DFT results

tetragonal Mg$_{2}$ZnO$_{3}$ [I4/mmm, No. 139]
functional: r²SCAN
formation energy: -2.51 eV/atom

trigonal CaBe$_{8}$C$_{3}$N$_{2}$ [P$\bar{3}$m1, No. 164], neutral Va$_\text{N}$ defect, N-rich
functional: r²SCAN
formation energy: 4.88 eV

YAgBr4 [Cmmm], (100) surface
functional: r²SCAN
ionization energy: 6.31 eV

Y7Al8ThO24 [Pm]
functional: r²SCAN
volume: 10.3 Å³/atom

triclinic Ba$_{8}$Sr$_{8}$Ca$_{7}$GdMo$_{8}$O$_{47}$N [P1, No. 1]
functional: r²SCAN
shear modulus: 57 GPa
Young's modulus: 148 GPa

Mg9In14GeS32 [R3m], neutral In vacancy, In-rich
functional: r²SCAN
formation energy: 4.61 eV

AuNb29N50 [Amm2]
functional: r²SCAN
volume: 13.0 Å³/atom

tetragonal BaInSe [P4/nmm, No. 129]
functional: r²SCAN+rVV10
formation energy: -1.49 eV/atom

trigonal Ba$_{2}$SrMgSi$_{2}$O$_{8}$ [P$\bar{3}$m1, No. 164], (11$\bar{2}$0) face
functional: r²SCAN
ionization energy: 5.78 eV

orthorhombic SrCuSbS$_{3}$ [Pmn2$_{1}$, No. 31]
functional: r²SCAN+rVV10
density: 4.45 g/cm³
energy above competing phases: 1 meV/atom
cohesive energy: 4.08 eV/atom

rhombohedral Mo$_{3}$S$_{3}$Br [R$\bar{3}$, No. 148], (01$\bar{1}$2) face
functional: r²SCAN
surface energy: 0.46 J/m2

monoclinic SrSnSe$_{2}$ [P2$_{1}$/c, No. 14]
functional: r²SCAN+rVV10
formation energy: -1.42 eV/atom

tetragonal Hf$_{5}$Ge$_{2}$Si$_{3}$O$_{20}$ [I$\bar{4}$, No. 82], Ni$_\text{i}$ defect
functional: r²SCAN, against HSE06's band edges
defect's donor level, below the conduction-band bottom: 2.14 eV
defect's deepest level, from the nearer band edge: 2.87 eV

orthorhombic Sc$_{3}$HfCN$_{4}$ [Cmmm, No. 65], He$_\text{i}$ defect
functional: r²SCAN
binding energy of one added He atom: -0.03 eV
volume that one added He atom takes up: 0.3 Å³
change of the cell's net moment with one He atom added: 0.00 μB

triclinic RbIn$_{2}$Te$_{4}$ [P$\bar{1}$, No. 2]
functional: r²SCAN+rVV10
shear modulus: 5 GPa
Young's modulus: 13 GPa

Ca(BF4)2 [P21/c]
functional: HSE06
calculated least direct gap: 10.77 eV

monoclinic Ca$_{2}$SnGeS$_{4}$ [Cm, No. 8]
functional: r²SCAN
volume: 23.6 Å³/atom

RbLiBa2Hg2Se2S2F2 [C2/m]
functional: r²SCAN+rVV10
formation energy: -1.94 eV/atom

Al4As6O21 [P-62c]
functional: r²SCAN
net magnetic moment: 0.00 μB/atom

triclinic Mn$_{2}$Cr$_{5}$SbO$_{12}$ [P$\bar{1}$, No. 2]
functional: r²SCAN+U
largest atomic moment: 4.10 μB
magnetisation: 0.00 T
lead of parallel spins over the best other order: -44 meV per magnetic atom

orthorhombic LiZn$_{2}$F$_{5}$ [Cmcm, No. 63]
functional: r²SCAN
shear modulus: 25 GPa
Young's modulus: 67 GPa

orthorhombic Pt$_{17}$Ge$_{9}$ [Amm2, No. 38], neutral Va$_\text{Pt}$ defect, Pt-rich
functional: r²SCAN
formation energy: 0.10 eV

trigonal ordered Cd$_{0.2}$Zn$_{0.8}$Te [P3m1, No. 156]
functional: r²SCAN+rVV10
shear modulus: 21 GPa
Young's modulus: 56 GPa

tetragonal CaY$_{4}$Mg$_{3}$Al$_{4}$Hf$_{4}$O$_{24}$ [I$\bar{4}$, No. 82]
functional: r²SCAN
density: 5.75 g/cm³
energy above competing phases: 39 meV/atom
cohesive energy: 6.84 eV/atom

hexagonal ZrPd$_{3}$ [P6$_{3}$/mmc, No. 194]
functional: r²SCAN
density: 10.64 g/cm³
energy above competing phases: 19 meV/atom
cohesive energy: 5.32 eV/atom
states at Fermi level: 0.37 per eV per atom

tetragonal Cu$_{2}$InAlTe$_{4}$ [I$\bar{4}$, No. 82]
functional: HSE06
volume: 29.1 Å³/atom

CrB [Pnma]
functional: r²SCAN
largest atomic moment: 1.10 μB
magnetisation: 0.00 T
size of the spin polarisation at Fermi level: 0.00 %
lead of parallel spins over the best other order: -21 meV per magnetic atom

cubic Ag$_{24}$BiO$_{4}$(PO$_{4}$)$_{7}$ [I23, No. 197]
functional: HSEsol
net magnetic moment: 0.00 μB/atom

rhombohedral Hf$_{2}$Nb$_{2}$Ge$_{2}$C$_{3}$ [R$\bar{3}$m, No. 166]
functional: r²SCAN
density: 9.43 g/cm³
energy above competing phases: 95 meV/atom
cohesive energy: 6.90 eV/atom
states at Fermi level: 0.36 per eV per atom

ZrIrSb [F-43m]
functional: HSE06
volume: 20.9 Å³/atom

LiCuMgSiS4 [P21]
functional: r²SCAN
electrons' distance to the next band at their edge: 0.47 eV
holes' least distance to the next band, among the states near their edge: 0.00 eV
hole mass in the lightest direction: 2.45 mₑ
hole mass in the heaviest direction: 4.68 mₑ
distance from the holes' edge to the other spin's: 0.00 eV
holes' distance to the next band at their edge: 0.17 eV

anti-bixbyite triberyllium dinitride
functional: r²SCAN+rVV10
calculated band gap: 3.95 eV
experimental value: Be3N2 (Ia-3): band gap = 3.8 eV (film, ellipsometry)